DFT results

According to r2SCAN+rVV10, TiSnPt2Se8 (P2/m) has a ⟨d⟩ from the Ti site to its 6 NNs of 2.588 Å.
According to optB88-vdW, CoNiAgIr (Pmm2, no. 25) has a net spin moment of 0.7 μB per atom.
At the PET-OMAD-S (machine-learned potential) level, Sc2S2Te (Immm) shows an atomic volume of 24 Å3/atom.
According to RPA@r2SCAN, SrTiN$_2$ (R$\bar{3}$m, no. 166) has a heat of formation of -1.2 eV atom⁻¹.
According to r2SCAN, Zn2Sc3InO8 (R-3m) (on the lattice of Zn2Al3InO8) has a lowest zone-centre optic mode frequency (negative when imaginary) of -57.48 1/cm, a mean high-frequency relative permittivity of 4.152, a direction-averaged n(0) of 2.038 and a birefringence (n$_e$ − n$_o$) of 0.026.
At the PET-OMat-S (machine-learned potential) level, GaAl$_2$N$_3$ (P6$_3$mc, no. 186) (-0.5% biaxial strain parallel to (0001)) shows an isotropic average of the lattice thermal conductivity tensor at 300 K of 145.5 W/(m K), a lattice thermal conductivity perpendicular to the c axis at 300 K of 169.8 W/(m K), a lattice thermal conductivity in the c direction at 300 K of 96.90 W/(m K) and an average lattice thermal conductivity of the isotopically pure crystal at 300 K of 153.0 W/(m K).
According to r2SCAN, EuIr3B2 (P6/mmm) has a lowest zone-centre optic mode frequency (negative when imaginary) of 95.21 1/cm.
In the lab, SiP (Cmc21) at ambient pressure shows a volume of 20.64 Å³/atom (293 K, diffraction). According to LDA, SiP (silicon phosphide) (R$\bar{3}$m, no. 166) (P = 4.5 GPa) has an atomic volume of 18 Å3/atom.
According to HSE06, LaNi$_2$B$_2$C (lanthanum nickel borocarbide) (I4/mmm, no. 139) has a calculated electronic band gap of 0.0 eV.
According to r2SCAN+D3(BJ), Sr2TeBr2 (C2/m) has a calculated electronic band gap of 3.2 eV.
At the PBEsol level, CaAuO$_2$ (C2/m, no. 12) shows a lowest zone-centre optic mode frequency (negative when imaginary) of 76.14 1/cm, a mean high-frequency relative permittivity of 7.963, an isotropic average of the lattice thermal conductivity tensor at 300 K of 5.823 W/(m K), an average lattice thermal conductivity of the isotopically pure crystal at 300 K of 5.846 W/(m K) and a direction-averaged n(0) of 2.822.
According to r2SCAN, CdInPS (R3m, no. 160) has a C$_{33}$ of 113.7 GPa, a C$_{44}$ of 21.94 GPa, a ν (Hill average) of 0.323, a longitudinal acoustic velocity (polycrystalline average) of 4.598 km/s, an isotropic aggregate V$_S$ of 2.349 km/s and an elastic-constant Debye temperature T$_D$ of 265.8 K.